aluminum monoxycarbide (space group #122); PET-OMAD-S (machine-learned potential); volume per atom 11.2 A^3/atom
ordered CuS<sub>0.5</sub>Te<sub>0.5</sub> (space group #115); hybrid DFT (HSE06); volume per atom 20.9 A^3/atom
rutile germania (space group #136), -1% [110] uniaxial strain; DFT (PBEsol); volume per atom 9.4 A^3/atom [observed: unstrained GeO2 (P42/mnm): volume 9.26 Å³/atom (diffraction)]
Bi<sub>2</sub>PbS<sub>4</sub> (space group #166); rev-vdW-DF2; volume per atom 26.7 A^3/atom [observed: Bi2PbS4 (Pnma): volume 25.19 Å³/atom (diffraction)]
Nb3Mo2 (space group Fmmm); SG4; volume per atom 16.5 A^3/atom
OsPt<sub>5</sub> (space group #65); SOGGA11; volume per atom 15.0 A^3/atom
hafnium disulfide (space group #12); PET-OMAD-S (machine-learned potential); volume per atom 21.6 A^3/atom
Sb<sub>2</sub>Sc<sub>3</sub> (space group #166); r2SCAN+rVV10; volume per atom 25.5 A^3/atom
geikielite (MgTiO3) (space group R-3); AM05; volume per atom 10.4 A^3/atom [observed: volume 10.25 Å³/atom (diffraction)]
PbBiO2F (space group P21/m), -1.5% uniaxial strain along [001]; DFT (PBEsol); volume per atom 18.1 A^3/atom
AgNaRb<sub>2</sub>Se<sub>4</sub>Ti (space group #21); AM05; volume per atom 32.0 A^3/atom
PbS<sub>3</sub>Sr<sub>2</sub> (space group #164); r2SCAN+D3(BJ); volume per atom 27.0 A^3/atom
In<sub>3</sub>LaNi (space group #119); rMS-RPBEl; volume per atom 23.8 A^3/atom
ordered Sn<sub>0.5</sub>Ge<sub>0.5</sub>Se<sub>0.5</sub>Te<sub>0.5</sub> (space group #11); rVV10; volume per atom 29.9 A^3/atom
NiPtZnZr (space group #119); DFT (r2SCAN); volume per atom 15.3 A^3/atom
Al<sub>4</sub>GaInN<sub>3</sub>P<sub>3</sub> (space group #8), +1.5% [100] uniaxial strain; r2SCAN0+SOC; volume per atom 15.7 A^3/atom